DFT results

1. HfVRhAl [F-43m, #216]: PBE calculated E$_{gap}$ 0.26 eV
2. PbW$_{2}$O$_{7}$ [Fmm2, #42]: r²SCAN ΔE$_{f}$ -2.04 eV per atom
3. AgVO3 [C2/m]: PBE magnetic moment 0.00 Bohr magnetons per atom
4. ThGa$_{2}$ [I4$_{1}$/amd, #141]: r²SCAN ΔE$_{f}$ -0.74 eV per atom; vs experiment: formation enthalpy = -0.5711 eV/atom (298.15 K, high-temperature gallium solution calorimetry)